Q: What does r2SCAN+rVV10 with HSE06 band edges give for antisite Te on the Zn sublattice in CdZnTe2 (cadmium zinc telluride) (Cm) (crystallographic site 2a located at 0.49, 0, 0.49)?
A: The E(-/2-) - E_VBM is 1.45 eV and the E_CBM - E(-/2-) is 0.39 eV.

Task: estimate the r2SCAN+rVV10 result for the (100) face of Te (C2/m) (terminated by half a plane of Te over Te and Te).
Answer: work function 4.7 eV
In the lab, Te (trigonal, P3121) shows a work function of 4.69 eV (ceramic, ultraviolet photoelectron spectroscopy).

Q: What does r2SCAN with HSE06 band edges give for Al incorporated on the Si sublattice in Ba2Si5N8 (Pmn21) (Wyckoff site 4b, x = 0.25, y = 0.66, z = 0.19, growth conditions minimizing the defect formation energy)?
A: The formation energy ΔE_f with the Fermi level at the center of the bandgap is 0.33 eV.

Task: estimate the r2SCAN with HSE06 band edges result for Zr incorporated on the Sc sublattice in ScTiSbO6 (P-31c) (growth conditions giving the lowest defect formation energy).
Answer: formation energy ΔE_f with the Fermi level at the center of the bandgap -0.67 eV

Task: estimate the r2SCAN+rVV10 with HSE06 band edges result for O incorporated on the Bi sublattice in Sr4BiI5 (strontium bismuth iodide) (C2/m) (growth conditions giving the lowest defect formation energy).
Answer: formation energy (charge +1, Fermi level at VBM) 0.64 eV, formation energy (charge 0, Fermi level at VBM) 1.41 eV and formation energy (charge -1, Fermi level at VBM) 3.30 eV

Q: What does r²SCAN give for the (101) face of Zr-Nb-Ga compound Zr4NbGa3 (I4/mcm) (terminated by Zr over Ga)?
A: The work function is 3.6 eV.

Task: estimate the r2SCAN+rVV10 with HSE06 band edges result for Br incorporated on the Te sublattice in α-GaTe (Wyckoff 4i, x = 0.04, y = 0, z = 0.33, growth conditions giving the defect its lowest formation energy).
Answer: formation energy (charge +1, Fermi level at VBM) 0.16 eV, formation energy (charge 0, Fermi level at VBM) 1.38 eV and formation energy (charge -1, Fermi level at VBM) 2.23 eV

Q: What does HSE give for the (0001) surface of ilmenite AgSbO3 (R-3) (ending in Ag over 3 O, from the bulk band edges)?
A: The VBM depth below vacuum is 6.3 eV.

Q: What does r2SCAN with HSE06 band edges give for a K monovacancy in benitoite-type KMgP3O9 (remark: further charges may be stable)?
A: The number of unpaired spins in charge state 0 is 1 and the number of unpaired spins in charge state -1 is 0.00.

Task: estimate the HSE result for interstitial Si in alpha-Si3N4 (P31c).
Answer: E(3+/2+) - E_VBM 0.31 eV, E_CBM - E(3+/2+) 5.82 eV, E(2+/+) - E_VBM 2.82 eV, E_CBM - E(2+/+) 3.32 eV, E(+/0) - E_VBM 3.54 eV and E_CBM - E(+/0) 2.60 eV

Q: What does r²SCAN give for the (100) face of V-Al compound VAl10 (Fd-3m) (terminated by 4 Al over Al and, on the other side, terminated by 2 Al over 4 Al)?
A: The mean surface excess energy per unit area is 1.21 J m-2 and the mean surface stress (f_xx + f_yy)/2 (tension positive) is 2.4 N/m.

Q: What does r²SCAN give for the (100) face of triclinic La2W2O9 (terminated by O over La)?
A: The tensile surface stress τ averaged over in-plane directions is 1.2 N/m.

Q: What does r2SCAN with HSE06 band edges give for interstitial Y in YPS4 (I41/acd) (growth conditions giving the lowest defect formation energy) (remark: further charges may be stable)?
A: The formation energy (charge +3, Fermi level at VBM) is -1.91 eV, the formation energy (charge +2, Fermi level at VBM) is 0.09 eV and the formation energy (charge +1, Fermi level at VBM) is 1.76 eV.

Task: estimate the r2SCAN+U result for FeO (iron oxide) (C2/c).
Answer: formation energy -1.4 eV/atom
Experimentally, FeO (Fm-3m) has a formation enthalpy of -272 kJ/mol.

Q: What does r2SCAN+rVV10 give for the (10-1) surface of Ge4Te3Se (P2/c) (ending in Ge4Te3Se over Ge4Te3Se)?
A: The tensile surface stress τ averaged over in-plane directions is -0.3 N/m.

Task: estimate the r²SCAN result for the (001) face of Rb2Gd4Cu4S9 (rubidium gadolinium copper sulfide) (C2/m) (terminated by Cu over S, from the bulk band edges).
Answer: electron affinity (EA) 3.7 eV

Task: estimate the r2SCAN+U result for Nb3VO8 (niobium vanadium oxide) (Cm).
Answer: atomic volume 13 Å^3/atom

Q: What does r²SCAN give for a dilute Si solute in Y-Mg-Cu compound YMg2Cu9 (P63/mmc) (remark: it replaces Cu)?
A: The enthalpy of solution at saturation is 0.22 eV and the ΔV is -0.2 Å³ per solute atom.

Q: What does r2SCAN+rVV10 give for the (001) face of C12H8Cl2N4Ni (P21/c) (terminated by N over C, from the bulk band edges)?
A: The VBM depth below vacuum is 6.9 eV.

Task: estimate the r2SCAN+rVV10 with HSE06 band edges result for an Au monovacancy in K5AuP2 (potassium gold phosphide) (P63/mmc) (growth conditions giving the lowest defect formation energy).
Answer: formation energy ΔE_f with the Fermi level at the center of the bandgap 0.90 eV

Q: What does r²SCAN give for the (111) face of L12 NbRu3 (terminated by NbRu3 over NbRu3)?
A: The outward relaxation of surface Nb atoms relative to the slab center is -0.13 angstrom and the outward relaxation of surface Ru atoms relative to the slab center is -0.07 angstrom.

Q: What does r²SCAN give for the (110) face of B2 CoAl (Pm-3m) (terminated by CoAl over CoAl)?
A: The m_loc of the uppermost Co sites is 1.28 μB.

Task: estimate the r²SCAN result for the (001) face of orthorhombic SrH2 (terminated by H over Sr, from the bulk band edges).
Answer: electron affinity (EA) 0.9 eV

Task: estimate the PBE0 result for Zr incorporated on the Hf sublattice complexed with F incorporated on the O sublattice in monoclinic HfO2 (P21/c).
Answer: complex binding energy for (F_O–Zr_Hf)^{+} formed from F_O^{+} + Zr_Hf^{0} (energy cost of separating the pair) 0.02 eV, complex binding energy for (F_O–Zr_Hf)^{0} formed from F_O^{0} + Zr_Hf^{0} (energy cost of separating the pair) 0.36 eV and complex binding energy for (F_O–Zr_Hf)^{-} formed from F_O^{0} + Zr_Hf^{-} (energy cost of separating the pair) 0.32 eV